First-principles data

crystal	symmetry	system	method	remark	result	lab value
Fe2Co3Ni3	Pmmm	-	DFT (PBEsol)	-	length of lattice vector a 3.470 angstrom; b-axis lattice constant 3.484 angstrom; unit cell dimension c 7.011 angstrom; D_calc 9.102 g/cm³; mean NN distance 2.458 angstrom	-
MoCrSe6	Pm	at 1.5 GPa	DFT-LDA	doubtful	DOS within ~0.2 eV of E_F 0.328 states/eV per atom	-
chromium tantalate (CrTaO4)	Cmmm	-	DFT (r2SCAN)	doubtful: it includes the strain energy of another functional's geometry	formation energy from the elements -2.8 eV atom⁻¹	-
PbPTe3	-	sheet	BLYP	-	calculated band gap E_g 0.9 eV	-
Ta2SnS6	C2/m	-	rev-vdW-DF2	-	DOS within ~0.2 eV of E_F 0.267 states/eV per atom	-
hcp lead	-	-	EAM (force field)	-	lowest zone-center optical phonon frequency (negative if imaginary) 27.55 1/cm	-
ordered MnSe0.5Te0.5	R-3m	-	DFT (PBEsol)	-	maximum site-projected spin moment 3.993 μB	-
PbHgSeTe	P4/mmm	at 2 GPa	DFT (PBEsol)	-	DOS within ~0.2 eV of E_F 0.266 states/eV per atom; mean Fermi speed 6.988 10⁵ m/s	-
gadolinium orthogallate (GdGaO3)	R-3c	-	hybrid DFT (HSE06)	-	calculated band gap E_g 5.3 eV	-
perovskite-type LaRh3B	-	+0.75% uniaxial strain along [001]	DFT (PBEsol)	-	lowest zone-center optical phonon frequency (negative if imaginary) 90.06 1/cm	-
Ti4NiP	P4/mcc	-1.5% biaxial strain in the (100) plane	DFT (PBEsol)	-	unit cell dimension c 4.812 angstrom; D_calc 5.509 g/cm³; mean NN distance 2.486 angstrom; shortest center-to-vertex distance in the Ni coordination polyhedron 2.406 angstrom; distance from nickel to the furthest atom in its first coordination sphere 2.562 angstrom	-
Fe7Ge4	P-6m2	+0.5% biaxial strain in the (11-20) plane	DFT (PBE)	-	ε_⊥ (normal to the (11-20) plane) -0.423 %	-
β-manganese pyrovanadate	-	-	DFT (r2SCAN)	doubtful	length of lattice vector a 6.392 angstrom; distance from manganese to the furthest atom in its first coordination sphere 2.194 angstrom	a = 6.71, b = 8.726, c = 4.97 Å (on the paper's own axes)
Ta2Nb5VN8	P3m1	at 9 GPa	DFT (PBE)	-	DOS within ~0.4 eV of E_F 0.380 states/eV per atom	-
Y2Ni8GaAl	Cmmm	-	DFT (PBEsol)	-	distance from aluminum to the furthest atom in its first coordination sphere 2.433 angstrom	-
rutile tin dioxide	-	at 8 GPa	MACE-MPA-0+D3(BJ) (machine-learned potential)	-	cell volume per atom 12 Å^3/atom	SnO2 (P42/mnm) at ambient pressure: volume = 11.92 Å³/atom (diffraction)